First-principles data

PBEsol predicts that Nb2Co2In (space group P4/mbm) (+3% uniaxial strain along [100]) has an average volume per atom of 15.0 Å3/atom.
PBEsol predicts that orthorhombic tridymite (SiO2) (space group C2221) (-2% uniaxial strain along [100]) has an average volume per atom of 15.0 Å3/atom. As measured, unstrained SiO2 (C2221) has a volume of 15.08 Å³/atom (diffraction).
PBEsol gives Ag2Mg3SnZr2 (space group Fmmm, No. 69) an average volume per atom of 19.9 Å3/atom.
r2SCAN gives AlCuNi (space group Imma, No. 74) (pressure: 4.5 GPa) an average volume per atom of 12.0 Å3/atom.
MACE-MPA-0 (machine-learned potential) predicts that KO6Ru2Sc (space group P4/mmm, No. 123) (pressure: 6 GPa) has an average volume per atom of 11.7 Å3/atom.
r2SCAN gives MnFePdNi (space group P2/m) (remark: not the ground state) an average volume per atom of 13.3 Å3/atom.
PBEsol predicts that CSi4Sn3 (space group Pmm2, No. 25) (-1% isotropic strain within the (001) plane) has an average volume per atom of 21.3 Å3/atom.
PBEsol predicts that Mn3Si2Te6 (space group P-31c, No. 163) (pressure: 3 GPa) (remark: not the ground state) has an average volume per atom of 22.6 Å3/atom.
r2SCAN gives CaIr3LaRh (space group R-3m, No. 166) an average volume per atom of 18.5 Å3/atom.
PBEsol gives Ga3SbSe4Te2 (space group Cm, No. 8) an average volume per atom of 28.3 Å3/atom.
r2SCAN gives HgInLaS3 (space group Cmcm, No. 63) an average volume per atom of 28.4 Å3/atom.
r2SCAN predicts that IrMn (space group P4/mmm, No. 123) has an average volume per atom of 13.7 Å3/atom. Experiment gives it a volume of 13.53 Å³/atom (diffraction).